At the HSE06 level, La3Cu3P4 (space group #220) shows a calculated minimum direct band gap of 1.00 eV.
At the r2SCAN+rVV10 level, Cs2NaInCl6 (cesium sodium indium chloride) (space group #225) shows a calculated minimum direct band gap of 3.77 eV. Experiment gives it an optical gap of 4.9 eV (powder, UV-vis absorption).
At the HSE06 level, GaAlSnO5 (space group C2/m) shows a calculated minimum direct band gap of 4.76 eV, a mass per unit volume of 5.08 g/cc and a signed distance to the hull of all other phases (positive above) of 48 meV per atom.
According to HSE06, NaMgBN2 (space group #129) has a calculated minimum direct band gap of 2.79 eV.
At the HSE06 level, Rb3TlF6 (space group #225) shows a calculated minimum direct band gap of 6.01 eV.
At the HSE06 level, PdMo2O7 (space group #1) shows a calculated minimum direct band gap of 3.31 eV, a mass per unit volume of 2.94 g/cc and a signed distance to the hull of all other phases (positive above) of 44 meV per atom.
At the HSE06 level, BaPtSe (space group P213) shows a calculated minimum direct band gap of 1.31 eV, a mass per unit volume of 8.63 g/cc and a signed distance to the hull of all other phases (positive above) of 300 meV per atom.
According to PBE0, wurtzite boron monophosphide (space group #186) has a calculated minimum direct band gap of 4.31 eV and a mass per unit volume of 3.00 g/cc. In the lab, BP (F-43m) shows a smallest direct gap of 4.25 eV (film, photo- and electroreflectance). In the lab, BP (cubic, F-43m) shows a density of 2.9 g/cm³ (298 K).
At the r2SCAN+rVV10 level, K2Tl2SiTe4 (space group #9) shows a calculated minimum direct band gap of 1.23 eV.
At the HSE06 level, RbLiZnSe2 (space group #156) shows a calculated minimum direct band gap of 2.12 eV.
According to HSE06, K3TaTe2Se2 (space group Fmm2) has a calculated minimum direct band gap of 2.23 eV.
At the r2SCAN+U level, K3CoO4 (space group #121) shows a calculated minimum direct band gap of 1.39 eV.